Simulation summary

Crystal & Symmetry & Functional & Volume per atom [Å3/atom] & experiment \\
\hline
strontium oxide (SrO) & P3̄m1, No. 164 & DFT (r2SCAN) & 17.1 & SrO (Fm-3m): volume 17.18 Å³/atom (diffraction) \\
Mg₃Zn₅Mo₈O₃₁(O₂) & Pm, No. 6 & HSEsol & 12.9 & - \\
intermetallic HoPt₃ & Pm3̄m, No. 221 & DFT (r2SCAN) & 17.0 & volume 16.78 Å³/atom (diffraction) \\
Na₃GaWN₄ (sodium gallium tungsten nitride) & Pnna, No. 52 & DFT (PBEsol) & 15.0 & - \\
Ca₂Mg₆ZnN₆ (calcium magnesium zinc nitride) & P6₃/mmc, No. 194 & DFT (r2SCAN) & 13.3 & - \\
Ti₂TaN₃ (titanium tantalum nitride) & C2/m, No. 12 & DFT (r2SCAN) & 9.9 & - \\
Ba₂RhTaO₆ (barium rhodium tantalum oxide) & Fm3̄m, No. 225 & DFT (r2SCAN) & 13.3 & - \\
Mo2NiRu & Pmmn & DFT (r2SCAN) & 13.7 & - \\